Simulation summary

Task: estimate the HSE06 result for GaScH₄F₂ (I4/mmm, no. 139) (remark: doubtful: it includes the strain energy of another functional's geometry).
Answer: ΔH_f -1.2 eV per atom

Task: estimate the PBEsol+SOC result for AgPt₂Fe (P4/mmm, no. 123) (fixed FePt₂Zn cell).
Answer: computed energy gap 0.0 eV

Q: What does r2SCAN give for NiCoPt (P3m1, no. 156)?
A: The average volume per atom is 13 Å³/atom.

Task: estimate the LDA result for Zn₄Hg₃Te₇ (R3m, no. 160) (R3m ordering, 29% unlike pairs) (remark: doubtful: it includes the strain energy of another functional's geometry).
Answer: E − E(R3m order, 43% unlike pairs) 0.638 meV per atom

Task: estimate the HSE06 result for Hf₄CO (Cmmm, no. 65).
Answer: mean density of states in a window of roughly ±0.2 eV centred on E_F 0.327 states/eV per atom

Q: What does DD-RSH-CAM give for Ga₆PAs₅ (C2, no. 5) (+1% uniaxial strain parallel to [100])?
A: The computed min. direct gap is 1.495 eV.

Q: What does BEEF-vdW give for Zr3O (P6322)?
A: The average volume per atom is 18 Å³/atom.
When Zr3O (R-3c) is measured, the volume is 17.83 Å³/atom (diffraction).

Q: What does r2SCAN give for Cd3Hg2SSe4 (R3m)?
A: The average volume per atom is 28 Å³/atom.

Task: estimate the SevenNet-0 (machine-learned potential) result for PdAg₃PtNb (C2/m, no. 12).
Answer: G_H 33.60 GPa, Hill-averaged Young's modulus 93.55 GPa, highest Γ-point phonon frequency of the simulation cell 194.8 cm⁻¹, relative energy vs. Pm ordering 4.583 meV per atom, polycrystalline Poisson's ratio ν (Hill average) 0.392 and longitudinal wave velocity of the polycrystalline aggregate 4.007 km/s

Task: estimate the r2SCAN result for lonsdaleite (C) (P6₃/mmc, no. 194).
Answer: average volume per atom 6 Å³/atom
Experiment gives it a volume of 5.66 Å³/atom (diffraction).

Q: What does HSEsol give for CrHfTi (Imma, no. 74)?
A: The average volume per atom is 16 Å³/atom.

Q: What does r2SCAN give for HfBi₂SrO₆ (R3, no. 146)?
A: The hole effective mass m_h* harmonically averaged over directions is 3.071 m₀ and the median optical transition energy is 6.612 eV.